Experiment gives PSc (Fm-3m) a formation enthalpy of -343 kJ/mol (298 K, Knudsen effusion at 1767-2209 K). According to r2SCAN, rock salt PSc [Fm-3m] has a formation energy per atom of -1.69 eV per atom. According to r2SCAN, BaBC3N3 [R-3c] has a formation energy per atom of -0.33 eV per atom. At the r2SCAN level, CaCl₄Eu₄F₆ [I4/mmm] shows a formation energy per atom of -3.64 eV per atom. According to r2SCAN, Ni₂FeS₃ (nickel iron sulfide) [R-3] has a formation energy per atom of -0.46 eV per atom. According to PBE, Ta₂NiAl₃ intermetallic [P6₃/mmc] has a formation energy per atom of -0.47 eV per atom. According to r2SCAN, ScV2B2C [Cmmm] has a formation energy per atom of -0.74 eV per atom. According to r2SCAN, CuFeKS₃Tl [P2/c] has a formation energy per atom of -0.65 eV per atom. At the r2SCAN+rVV10 level, F₃O₃Rb₃W [R3] shows a formation energy per atom of -2.77 eV per atom. According to PBE, BrCaI [I4/m] has a formation energy per atom of -1.85 eV per atom. According to PBE, CoFeO₃ (cobalt iron oxide) [R3c] has a formation energy per atom of -1.11 eV per atom. According to r2SCAN+rVV10, Cu₃InI₆ (copper indium iodide) [P-31m] has a formation energy per atom of -0.35 eV per atom. According to r2SCAN, RbTl4Br5 [C2/m] has a formation energy per atom of -1.17 eV per atom. According to r2SCAN+rVV10, Bi₂I₂MnTe₃ [R-3m] has a formation energy per atom of -0.46 eV per atom. At the HSE06+D3 level, AsTeCl [P63mc] shows a formation energy per atom of -0.35 eV per atom. At the r2SCAN level, BaRhAsH [P4/nmm] shows a formation energy per atom of -0.84 eV per atom. At the r2SCAN+rVV10 level, Pb7Hg3S10 [C2/m] shows a formation energy per atom of -0.52 eV per atom.